Calculated properties

According to DFT (LDA), the (100) surface plane of white tin (elemental tin) (14.5 Å film) has an electronic density of states near the Fermi level (within about 0.2 eV) of 0.537 states/eV per atom.
According to DFT-PBEsol, the (110) surface plane of titanium tantalum silicide (TiTaSi$_4$) (space group F222) (6.2 Å film) has an electronic density of states near the Fermi level (within about 0.2 eV) of 0.661 states/eV per atom.
According to DFT (r2SCAN), tetragonal lanthanum carbide (space group I4/mmm) has an electronic density of states near the Fermi level (within about 0.2 eV) of 0.314 states/eV per atom and an average v$_F$ of 7.750 10⁵ m/s.
At the DFT-PBE level, a (111)-oriented film of indium metal (about 10 Å thick, with Mg for the outermost In) (remark: doubtful) shows an electronic density of states near the Fermi level (within about 0.2 eV) of 0.376 states/eV per atom.
According to PW91, a (100)-oriented film of AgCuIn$_4$ intermetallic (about 10 Å thick, with Sn for the outermost In) has an electronic density of states near the Fermi level (within about 0.2 eV) of 0.486 states/eV per atom.
According to DFT (LDA), tungsten titanium silicide (WTiSi$_2$) (space group P$\bar{6}$m2) has an electronic density of states near the Fermi level (within about 0.2 eV) of 0.436 states/eV per atom and an average v$_F$ of 4.409 10⁵ m/s.
According to revPBE, the (111) surface plane of cobalt metal (space group Fm$\bar{3}$m) (12.0 Å film) has an electronic density of states near the Fermi level (within about 0.2 eV) of 0.899 states/eV per atom, a spin polarization near the Fermi level of -67.34 % and a maximum local spin moment of 1.700 μB.
At the DFT (r2SCAN) level, manganese monoarsenide (space group Pnma) shows an electronic density of states near the Fermi level (within about 0.2 eV) of 0.529 states/eV per atom, a spin polarization near the Fermi level of -9.16 % and a maximum local spin moment of 2.441 μB. In experiments on MnAs (P63/mmc), the ordered moment is 3.3 μB (for Mn, 4 K, neutron diffraction).
At the DFT-PBEsol level, platinum disulphide (space group Pnnm) shows an electronic density of states near the Fermi level (within about 0.2 eV) of 0.420 states/eV per atom.
According to r²SCAN+D3(BJ), a (001)-oriented film of calcium monosilicide (about 8 Å thick) has an electronic density of states near the Fermi level (within about 0.2 eV) of 0.438 states/eV per atom.
According to DFT (r2SCAN), the (11$\bar{2}$0) surface plane of CHfNZr (space group R3m) (4.9 Å film) has an electronic density of states near the Fermi level (within about 0.2 eV) of 0.325 states/eV per atom.
According to DFT-PBEsol, the (11-20) surface of Zr2CN (space group R-3m) (8.2 Å film) has an electronic density of states near the Fermi level (within about 0.2 eV) of 0.265 states/eV per atom.
According to RPBE, the (100) surface plane of CMo$_2$NTi$_2$ (space group I$\bar{4}$m2) (4.2 Å film) has an electronic density of states near the Fermi level (within about 0.2 eV) of 0.754 states/eV per atom.
According to WC, the (100) surface plane of titanium molybdenum silicide (TiMoSi$_2$) (space group Pmn2$_1$) (5.9 Å film) has an electronic density of states near the Fermi level (within about 0.2 eV) of 0.741 states/eV per atom.
At the DFT-PBE level, the (010) surface plane of platinum nickel silicide (Pt$_5$NiSi$_3$) (space group Amm2) (22.5 Å film) shows an electronic density of states near the Fermi level (within about 0.2 eV) of 0.238 states/eV per atom.
According to DFT (r2SCAN), a (001)-oriented film of NaHg intermetallic (about 8 Å thick, with Pb for the outermost Hg) has an electronic density of states near the Fermi level (within about 0.2 eV) of 0.353 states/eV per atom.